| crystal | symmetry | system | functional | remark | atomic volume [Å3/atom] | experiment |
|---|---|---|---|---|---|---|
| monoclinic Cu1 Li2 S4 Sb1 | Pc | (001) in-plane biaxial strain of +1% | PBEsol | - | 21.0 | - |
| orthorhombic Ga1 N1 Nb3 | Cmcm | (001) in-plane biaxial strain of -0.8% | PBEsol | - | 14.1 | - |
| trigonal Lu1 Mg1 Ni2 P2 | P-3m1 | - | r2SCAN | - | 15.2 | - |
| tetragonal C1 Cu3 S4 | I-42m | -0.5% uniaxial strain parallel to [001] | r2SCAN+D3(BJ)-ATM | - | 15.1 | - |
| Ca2BiNbO6 | C2/m | -1% uniaxial strain along [010] | SevenNet-0 (machine-learned potential) | - | 14.3 | - |
| Pd2Si5GeP4 | P1 | -3% uniaxial strain along [010] | CHGNet 0.3.0 (machine-learned potential) | - | 17.8 | - |
| trigonal Ga3 Mn2 | P-3m1 | ferromagnetic | PBEsol | - | 14.4 | - |
| MoS3 | Imma | - | PBEsol | - | 18.6 | - |
| tetragonal K4 O5 W1 | I4 | (110) in-plane biaxial strain of +1% | r2SCAN | - | 17.8 | - |
| rhombohedral Cu1 La1 O3 | R-3c | - | r2SCAN | - | 11.5 | volume 11.54 Å³/atom (diffraction) |
| orthorhombic Au4 Fr3 Rb1 | Pmmm | - | PBEsol | - | 36.2 | - |
| orthorhombic K1 Np2 S6 | Immm | - | r2SCAN | - | 25.1 | - |
| MgZnO2 | Cm | +1.6% biaxial strain in the (001) plane | r2SCAN | - | 12.0 | - |
| RbKS | Pnma | - | SCAN | - | 32.2 | - |
| cubic Fe1 O6 Sr2 Zn1 | Fm-3m | under 9 GPa pressure | MACE-MPA-0 (machine-learned potential) | - | 11.3 | - |
| tetragonal Ir1 Pb4 Rh1 | P4/mmm | - | PET-OMat-S (machine-learned potential) | - | 25.2 | - |
| CeIrAl4Ga2 | P4/mmm | - | PBEsol | - | 18.0 | - |
| trigonal Mg1 Pb5 Se1 Te5 | P3m1 | - | PBEsol | - | 31.2 | - |
| orthorhombic Mg3 S2 Te3 Zn2 | Imm2 | - | BEEF-vdW | - | 28.2 | - |
| Ag8In3Au | R3m | - | SG4 | - | 19.0 | - |
| tetragonal Hg1 Sn1 Sr2 | P4/mmm | ordered P4/mmm structure with 67% unlike-atom pairs | PBEsol | - | 31.3 | - |
| orthorhombic Al1 Au2 Cu1 Te4 | Aem2 | under 0.5 GPa pressure | r2SCAN | - | 28.4 | - |
| tetragonal Nb2 Se1 | P4/nmm | (001) in-plane biaxial strain of +2% | r2SCAN+D3(BJ) | - | 19.3 | unstrained Nb2 Se1 (C2/m): volume 18.51 Å³/atom (diffraction) |
| rhombohedral Ag2 Br6 Ru1 | R-3 | - | LDA | doubtful | 23.7 | - |